crystal	symmetry	functional	bulk modulus K at the HSE06 level [GPa]	modulus of rigidity from HSE06 [GPa]	elastic modulus E at the HSE06 level [GPa]	lab value
K2Te5	C2/m, monoclinic	HSE	15	7	18	-
F2LiO2Ta	I-4m2, tetragonal	HSE	75	50	123	-
Ca2AuBi	P21/m	HSE	42	26	65	-
CaLi2N2Sr	P-4m2, tetragonal	HSE	65	35	89	-
Bi2O3	P-3m1, trigonal	HSE	129	26	73	Bi2O3 (alpha, monoclinic, P21/c): bulk modulus = 85.4 GPa (powder, 300 K, high-pressure synchrotron XRD); Bi2O3 (β (tetragonal)): Young's modulus = 90 GPa (490 nm film on fused quartz, (021) oriented, nanoindentation)
CN2O2Y2	P-3m1, trigonal	HSE	129	35	96	-